Compound  Space group  Functional  Volume per atom [Å³/atom]  experiment
Ta2LiNaS4  P-3m1  r2SCAN  16.6  -
SrI2 (strontium iodide)  Pnma  r2SCAN  39.6  volume 42.38 Å³/atom (diffraction)
Bi2O3 (bismuth oxide)  P4_2/mnm  r2SCAN+rVV10  16.3  Bi2O3 (P-421c): volume 16.88 Å³/atom (diffraction)
Sn2Pt5  P4/mmm  PBE  18.0  -
CoPtF6  R-3  HSE06  13.0  volume 12.46 Å³/atom (diffraction)
CuCs2O2  Ibam  r2SCAN  22.5  CuCs2O2 (I4/mmm): volume 23.03 Å³/atom (diffraction)
K2TiBr6 (potassium hexabromotitanate)  Fm-3m  r2SCAN  31.5  -
SnGaSr  P6_3/mmc  PBE  29.1  volume 27.91 Å³/atom (diffraction)
V2CoCl6  Pnn2  r2SCAN+U+rVV10  21.0  -
DyCuS2  P3m1  vdW-DF3-opt2  20.0  DyCuS2 (Pnma): volume 20.95 Å³/atom (diffraction)
Hf4Y2O11  Cm  PBE  12.3  -
ZrH4Si2O4  P-4m2  r2SCAN+D4  15.1  -
Os2Hf Laves phase  -  PBE  16.8  -
Cr2Nb4O13  Cm  r2SCAN+U  13.1  -
BePt2  Cmcm  r2SCAN  12.8  -
K2PtI6 (potassium hexaiodoplatinate)  P4/mnc  PBE  40.2  volume 37.90 Å³/atom (diffraction)